| Crystal | Space group | Case | Method | Remark | Result | measured |
|---|---|---|---|---|---|---|
| rhombohedral LiBiCl6 | R-3, no. 148 | Zn_Li center, 1 in every 4 substituted | WC | doubtful: it includes the strain energy of another functional's geometry | substitution energy E_sub 0.51 eV | - |
| TiSiN2O | P21 | - | PBE | - | atomic volume 14.4 Å^3/atom | - |
| HfZr | - | (11-20) film, about 10 Å thick, with Ga for the outermost Hf | PBE | - | mean distance to the closest neighbouring atom 2.977 angstrom; thickness t measured between outermost atomic centres 7.625 angstrom; minimum distance d_min from a substitution site to any atom in the rest of the slab 2.921 angstrom | - |
| trigonal CaZn2As2(10-11) slab | P-3m1, no. 164 | 6.4 Å thick film | PBE | - | surface energy γ 0.68 J/m2 | - |
| r-BN | R3m | sheet, 1 layer | LDA | - | calculated band-gap energy 4.60 eV | BN (R3m): optical gap 6.15 eV (film, 1 layer, 4 K, deep-UV reflectance contrast) |
| cubic MgZnRh4O8 | F-43m, no. 216 | - | PBEsol | - | calculated max. energy gap near E_F 0.793 eV; calculated energy gap between occupied and unoccupied states 0.793 eV | - |
| monoclinic Mg2ZnO3(100) slab | P21/m, no. 11 | 5.1 Å thick film | LDA | - | surface energy γ 2.63 J/m2 | - |
| TiSi | - | (010)-oriented slab, around 9 angstroms thick, outermost silicon swapped out for carbon | LDA | - | work function 3.00 eV | - |
| orthorhombic Cd4ZnS3Se2(100) slab | Imm2, no. 44 | 8.2 Å thick film | optB86b-vdW | doubtful: it includes the strain energy of another functional's geometry | surface energy γ 0.47 J/m2 | - |
| hexagonal SrCuSb | P63/mmc, no. 194 | neutral Sr_Sb center, 24-atom host supercell | r2SCAN | doubtful | mean density of states in a window of roughly ±0.4 eV centred on E_F 0.388 states/eV per atom | - |
| CoCu2 | Fm-3m | (111) surface, 6.4 Å film | PBE | doubtful: the cells may differ in a second way, such as a distortion that only some of them made, so their differences needn't come from the stated change | surface energy γ 0.78 J/m2 | - |
| orthorhombic PtNiGe | Pmmn, no. 59 | - | r2SCAN | - | atomic volume 13.9 Å^3/atom | - |